Computed values

HfVSi (space group F-43m, #216)
functional: PET-OMat-S (machine-learned potential)
bulk modulus: 80 GPa

Pb₂In (space group I4/mmm, #139)
functional: PBE+D3(BJ)
volume: 29.9 Å³ per atom

CuAu-ordered InGaSb₂ (space group P-4m2, #115)
functional: MACE-MPA-0 (machine-learned potential)
volume: 32.9 Å³ per atom

Sn₂GeSiO₈ (space group I-4, #82), biaxial ε_∥ = -0.8%, (110) plane
functional: GGA-PBEsol
remark: doubtful
hole mass (harmonic mean over directions): 7.980 m_e

W₃Ru (space group P2/m, #10)
functional: r²SCAN
density of states within about 0.2 eV of the Fermi level: 0.806 states/eV per atom
mean Fermi velocity: 4.750 10⁵ m/s

Zr2Nb3CN4 (space group Immm), -3% biaxial strain in the (001) plane
functional: optB88-vdW
remark: doubtful: the k-mesh, or the interpolation on it, may be too coarse
density of states within about 0.2 eV of the Fermi level: 0.381 states/eV per atom

Cu2O (space group Pn-3m)
functional: LDA
bulk modulus: 146 GPa
experimental value: bulk modulus = 112 GPa (cuprite, simple cubic, quoted earlier experiment)

Ga2NP (space group P-6m2)
functional: r²SCAN
remark: doubtful: it includes the strain energy of another functional's geometry
energy of formation: 0.37 eV per atom

CaPbNb2O6 (space group P4mm)
functional: GGA-PBEsol
density of states within about 0.2 eV of the Fermi level: 0.313 states/eV per atom

MgHgZn₂Te₄ (space group Cm, #8)
functional: GGA-PBE
theoretical band gap: 0.57 eV

LiLa₄MnO₈ (space group Cmmm, #65)
functional: PBE+U
net moment: 0.00 μB per atom

Au2Bi (space group Fd-3m)
functional: LDA
volume: 20.6 Å³ per atom
experimental value: volume = 20.87 Å³/atom (diffraction)

rock salt lead telluride, under uniaxial strain of +2.4% in the [001] direction, other dimensions fixed
functional: GFN1-xTB (tight binding)
energy relative to the unstrained cell: 15.99 meV/atom
uniaxial stress, positive in tension: 6.750 GPa

Zn₃SSeTe (space group P3m1, #156), biaxial ε_∥ = +1.5%, (11-20) plane
functional: HSE06@PBE
theoretical band gap: 0.90 eV

MoHfC₂ (space group P-3m1, #164), cell parameters taken from MoCrC₂
functional: GGA-PBEsol
density of states within about 0.2 eV of the Fermi level: 0.622 states/eV per atom
mean Fermi velocity: 3.489 10⁵ m/s

β-quartz silica
functional: r2SCAN+rVV10
energy relative to the P213 structure: -5.57 meV/atom

ScNiZn (space group Cmcm)
functional: PET-OMat-S (machine-learned potential)
remark: without LO-TO splitting
top optical phonon: 239 cm⁻¹

RuMoCN (space group P-6m2, #187), 6 GPa
functional: GGA-PBEsol
volume: 9.7 Å³ per atom

RbV₃NbO₉ (space group Pmn2₁, #31)
functional: PBE+U
theoretical gap between filled and empty bands at the mesh's k-points, which can be wider than the band gap (0 if under 0.1 eV): 1.44 eV

silicon carbide (space group P6₃/mmc, #194)
functional: PET-OMat-S (machine-learned potential)
energy of formation: 0.52 eV per atom
experimental value: SiC (F-43m): formation enthalpy = -73.1 kJ/mol (give or take 0.033, at 298 K)

Tl₃AsO₃ (space group R3m, #160)
functional: GGA-PBEsol
mean electron mass: 0.58 electron masses

rock salt indium monotelluride, 1.5 GPa
functional: GGA-PBE
lattice constant a: 6.214 Å
density: 6.709 g/cm³
mean distance to the nearest neighbour: 3.107 Å
shortest distance from Te to its first shell of neighbours: 3.107 Å
longest distance from Te to its first shell of neighbours: 3.107 Å
change in volume: -3.417 %
experimental value: InTe (Fm-3m) at ambient pressure: a = 6.177 Å (298 K); InTe (tetragonal, I4/mcm) at ambient pressure: density = 6.29 g/cm³

Sr2HfZrO6 (space group P4/mmm), at 5 GPa
functional: revPBE
remark: doubtful
hole mass (harmonic mean over directions): 1.225 m_e

NaNbWO₆ (space group Imma, #74)
functional: MACE-MPA-0+D3(BJ) (machine-learned potential)
volume: 15.8 Å³ per atom

Hf3Nb2Mo3N8 (space group Pm), +1.5% uniaxial strain along [100]
functional: r²SCAN
density of states within about 0.4 eV of the Fermi level: 0.380 states/eV per atom

CaGeCS (space group Pmm2, #25)
functional: GGA-PBEsol
theoretical smallest direct gap: 0.694 eV

Pb₂NbSnO₆ (space group P4/mmm, #123)
functional: AM05
density of states within about 0.2 eV of the Fermi level: 0.391 states/eV per atom

CuPt-ordered In₂AsSb
functional: PBEsol+D3(BJ)
theoretical band gap: 0.00 eV
experimental value: InAs0.50Sb0.50 (alloy, zinc blende, F-43m): band gap = 0.11 eV (film, 5 K, magneto-infrared transmission)

Li₂Pd (space group P6/mmm, #191)
functional: GGA-PBEsol
lattice constant a: 4.184 Å
lattice constant c: 2.674 Å
density: 4.926 g/cm³
mean distance to the nearest neighbour: 2.502 Å
experimental value: a = 4.231, c = 2.733 Å (powder X-ray diffraction)

Ag₂CuSn (space group Fm-3m, #225)
functional: GGA-PBEsol
energy of formation: 0.09 eV per atom

TaNbS₅ (space group Pm, #6)
functional: GGA-PBE
density: 4.162 g/cm³
mean distance to the nearest neighbour: 2.391 Å
lattice constant a: 4.913 Å
lattice constant b: 4.764 Å
lattice constant c: 7.793 Å
β of the conventional cell: 108.3 °

TaNbN₂ (space group P-6, #174), biaxial ε_∥ = -1.5%, (0001) plane
functional: GGA-PBEsol
strain normal to the (0001) plane: 0.834 %